Calculated properties

r²SCAN gives CuAuWTe4 (Ama2) a heat of formation of -0.06 eV atom⁻¹.

r²SCAN predicts that Zn2PI (I-42d) has a r2SCAN electronic dielectric constant of 6.53.

vdW-DF3-opt2 gives Y2NbC2 (P-3m1) a total magnetic moment per atom of 0.00 μ_B/atom.

r2SCAN, over all directions predicts that Ge2Si2IBr (P2/m) has a CBM effective mass of 0.16 m₀.

r²SCAN gives GeP (Fm-3m) an atomic volume of 17.1 Å^3/atom. Measurements on GeP (C2/m) find a volume of 20.75 Å³/atom (90 K, diffraction).

r²SCAN predicts that Al2BiP (I-42d) has a heat of formation of -0.32 eV atom⁻¹.

a learned potential, harmonic, on a structure that the potential relaxed and DFT didn't predicts that Ta2Co2CuGe (Cmcm) (element: Ge) has a MLIP-predicted lowest ω_opt(Γ) (< 0 if imaginary) of 69 cm-1, a highest Γ-point phonon frequency without LO-TO splitting (machine-learning potential) of 374 cm-1, a lowest cell-doubling zone-boundary phonon frequency (MLIP, imaginary modes shown as negative) of 50 cm-1, a MLIP minimum phonon frequency ω_min (negative if imaginary, otherwise 0) of 0 cm-1, a highest phonon frequency from a machine-learned interatomic potential of 374 cm-1 and an average phonon frequency from a machine-learning interatomic potential of 173 cm-1.

r2SCAN+U gives Na4NiO3 (C2/m) an atomic volume of 13.2 Å^3/atom.

r²SCAN gives HgZnSiO4 (I-4) an incompressibility of 100 GPa.

HSE06+D3 gives KCdGaAs2 (Pnma) a computed band-gap energy of 0.46 eV.

r²SCAN gives Ca2InTeO6 (P21/c) a photon-energy span of the optically clear window above the lowest-lying plasmon mode of 0.84 eV, a hyperbolic bandwidth of 0.37 eV, a C* of 9, a CIE L* of 45, an a* (redness/greenness) of 1 and a CIELAB b* of 9.

r2SCAN+U predicts that Li3Ti2O5 (Immm) has a highest magnetic moment on any atom of 0.30 Bohr magnetons, a magnetization of 0.00 T, a magnitude of the spin polarization at the Fermi level of 0.00 % and an energy change from FM to the most stable non-FM ordering of -26 meV per magnetic atom.

HSE gives CdGe4Si3O12 (P63) a heat of formation of -2.01 eV atom⁻¹.

r2SCAN+rVV10 predicts that TlBF4 (Pnma) has a shear modulus of 6 GPa and a modulus of elasticity in tension of 18 GPa.

r²SCAN predicts that LiMn4Ge3Te8 (P4mm) has a theoretical density of 5.24 g/cm3, a cohesive energy of 3.15 eV atom⁻¹ and a total DOS at the Fermi energy of 0.26 per eV per atom.

r²SCAN predicts that Na6Ni3Si34 (R-3m) (remark: metallic, and in good metals electrons carry most of the heat) has a Debye sound velocity of 5.26 km s⁻¹, a highest acoustic velocity v_max over all propagation directions of 8.09 km s⁻¹, a lowest elastic wave velocity along any direction of 4.66 km s⁻¹, a polycrystalline acoustic impedance of 21.3 MRayl and a Cahill's glass limit of the phonon thermal conductivity at room temperature of 1.12 W m-1 K-1.

strained cells' levels (r2SCAN, without spin-orbit coupling) predicts that Cu2ZnSiTe3S (Cm) has a deformation potential constant for holes of 2.1 eV.

r²SCAN predicts that TiVO3 (R3c) has a highest magnetic moment on any atom of 1.76 Bohr magnetons, a magnetization of 0.00 T and an energy change from FM to the most stable non-FM ordering of -116 meV per magnetic atom.

Boltzmann equation in r2SCAN gives Tl2AlTi(AsO4)3 (P213) (temperature: 300) an average κL at room temperature (BTE, r2SCAN) of 1.18 W m-1 K-1, a 300 K lattice thermal conductivity (LTC) in the lowest-κ direction from r2SCAN Boltzmann transport calculations of 1.18 W m-1 K-1, a lattice thermal conductivity anisotropy ratio κ_max/κ_min at room temperature (BTE, r2SCAN) of 1.00, a mean phonon Γ/ω (r2SCAN, 300 K) of 6.1 % and a relative coherence contribution to the lattice thermal conductivity at room temperature (r2SCAN) of 78 %.

r2SCAN+U predicts that CuAu2O4 (P21/c) has an incompressibility of 100 GPa.

r2SCAN+rVV10 predicts that Co2CrRh3S8 (R-3m) has a heat of formation of -0.69 eV atom⁻¹.

DD-r2SCANH with spin-orbit coupling gives TlBiTi2O6 (R3m) a computed band-gap energy of 2.34 eV.

r2SCANh gives Cs4TlZr7Ti4Nb7O42 (P1) an εs of 16.2.

HSEsol gives Li2CaSnGeTe3Se (R3m) an atomic volume of 25.7 Å^3/atom.